Na2NbSbO6 (Imma)
functional: r²SCAN
net magnetic moment: 0.00 μB per atom

V₂CAs MAX phase
functional: r²SCAN
net magnetic moment: 0.00 μB per atom

K₂FeH₅ (Cm)
functional: r²SCAN
net magnetic moment: 0.00 μB per atom

Rb₅Fe₃Cl₁₂ (Cm)
functional: r2SCAN+U+rVV10
net magnetic moment: 0.00 μB per atom

CaSO₄ (I4₁/amd)
functional: PBE
net magnetic moment: 0.00 μB per atom

marcasite CrSb₂
functional: PBE
net magnetic moment: 0.00 μB per atom
experiment: CrSb2 (I4/mcm): saturation moment per atom = 0.4 μB (saturation moment)

CrSbSe3 (Pnma)
functional: PBE
net magnetic moment: 0.60 μB per atom
experiment: saturation moment per atom = 0.6 μB (polycrystal, saturation magnetisation by VSM at 1.8 K)

costibite CoSbS (Pmn21)
functional: r²SCAN
net magnetic moment: 0.00 μB per atom

FrBa₂BiAt₂ (P-3m1)
functional: r2SCAN+rVV10
net magnetic moment: 0.00 μB per atom

OsBi₂Sb₂Br₂ (I4/m)
functional: PBE
net magnetic moment: 0.00 μB per atom

Hf₂NbO₅N (Cc)
functional: HSE06
net magnetic moment: 0.00 μB per atom

Ba₄Cu₂Hg₂O₉ (Pmmm)
functional: r²SCAN
net magnetic moment: 0.00 μB per atom